First-principles data

Crystal	Space group	System	Theory	Remark	Calculated electronic band gap [eV]	experiment
AsNO	Cc, No. 9	in the PNO lattice	B1WC	-	4.00	-
fergusonite lanthanum niobate	-	under biaxial strain of +2.4% in the (001) plane, other dimensions fixed	GGA-PBEsol	-	3.77	unstrained LaNbO4 (monoclinic fergusonite, C2/c): band gap 4.35 eV (powder, UV-vis diffuse reflectance)
YSc3C2	R-3m	-	HSE12s	-	0.00	-
Pd5Sn	C2/m, No. 12	(010) in-plane biaxial strain of -3%	HSE12s	-	0.00	-
In4NAs3	R3m, No. 160	(0001) in-plane biaxial strain of -1.6%	HSE06	-	0.00	-
magnesium orthovanadate	R-3m, No. 166	-	revM11	-	10.90	Mg3V2O8 (Cmce): optical gap 3.85 eV (fundamental absorption boundary, optical absorption)
YZrSn4	F-43m, No. 216	-	HSE06	-	0.00	-
strontium orthogermanate	I4/mmm, No. 139	(001) in-plane biaxial strain of +1.5%	HSEsol	-	4.29	-
YLu3Zn2In2	P-4m2, No. 115	-	GGA-PBEsol	-	0.00	-
Ag2TiS3	Cc, No. 9	-	LDA	-	1.03	-
SrCaSb	I4/mmm, No. 139	at 4 GPa	r²SCAN	doubtful: the gap is so narrow that the bands may be crossed or inverted	0.08	-
Al3NPAs	Imm2, No. 44	(001) in-plane biaxial strain of -3%	HSE06	-	0.57	-
MoCo2B2	I4/mmm, No. 139	in the NbCo2B2 lattice	r²SCAN	-	0.00	-
Ba2AgP	R3m, No. 160	-	sX-LDA	-	0.94	-
Zr2SiGeO8	I-4m2, No. 119	-	B3LYP	-	6.75	-
CaSn2Te3	Immm, No. 71	in the CaPb2Te3 lattice	PBEsol0	-	1.52	-
Nb5Pt3	Cmmm	-	GGA-PBEsol	-	0.00	-
MgVO3	Cmcm, No. 63	-	SOGGA	-	0.89	-
Ti3SnO8	P-43m, No. 215	-	r²SCAN	-	2.62	-
AgAl3As2Se2	P-4m2, No. 115	-	HSE06	-	2.09	-
h-BN-type magnesium oxide	-	(11-20) in-plane biaxial strain of -1.5%	TPSSh	-	4.43	unstrained MgO (phase not stated): band gap 7.8 eV (bulk value, approximate)
IrNiCu	I4mm	at 7.5 GPa	HSE06	-	0.00	-
ordered Rb0.75K0.25I	Cmmm, No. 65	-	SCAN	-	4.40	-
ordered Sc0.5Al0.5N	R3m, No. 160	-	r²SCAN	-	3.41	-